DFT results

* CsCl-type HfRu, uniaxially strained by +3% along [111]: r2SCAN meta-GGA computed energy gap 0.0 eV
* VS<sub>2</sub>H in R3m, uniaxially strained by +2% along [1-100]: rVV10 computed energy gap 0.8 eV
* Rh in Fm-3m: HISS computed energy gap 0.0 eV [observed: band gap = 0 eV (a metal, no gap)]
* CdCl2-type CoCl<sub>2</sub>: HSE06 hybrid DFT computed energy gap 4.1 eV [observed: optical gap = 3.35 eV (single crystal, charge-transfer absorption edge)]
* AlB2-type TaB2 in P6/mmm, -1.5% uniaxial strain along [0001], other dimensions held: DFT (PBEsol) computed energy gap 0.0 eV [observed: unstrained TaB2 (P6/mmm): band gap = 0 eV (metallic, no gap)]
* CsK<sub>2</sub>InBr<sub>4</sub> in I4/mmm, at 2 GPa: HSE06 hybrid DFT computed energy gap 3.0 eV
* LaIrCoO<sub>6</sub> in P312, at 8 GPa: HSE06 hybrid DFT (remark: doubtful) computed energy gap 0.9 eV
* Cu<sub>2</sub>As<sub>2</sub>O<sub>7</sub> in C2/m, uniaxially strained by +0.8% along [001]: DFT-LDA computed energy gap 0.0 eV